Simulation summary

* bismuth indium oxide (BiInO$_3$) [No. 62]: DFT-r2SCAN atomic volume 13.8 Å3/atom [lab value: volume = 13.99 Å³/atom (diffraction)]
* CsLiS [P21/m]: DFT-HSE06 atomic volume 35.4 Å3/atom
* hafnium zirconium sulfide (HfZr$_2$S$_6$) [No. 162]: rev-vdW-DF2 atomic volume 22.2 Å3/atom
* lanthanum cobalt silicide (LaCoSi$_3$) [No. 107]: PET-OMat-S (machine-learned potential) atomic volume 16.9 Å3/atom
* Ta3Mo2 [I4/mmm]: DFT-r2SCAN atomic volume 16.9 Å3/atom
* Ti3Co8Al [Pmmm]: DFT-PBEsol atomic volume 11.3 Å3/atom
* ScFe$_2$CP [No. 63]: DFT-PBEsol atomic volume 11.4 Å3/atom
* RbKNaCuF6 [F-43m]: LDA+U atomic volume 13.1 Å3/atom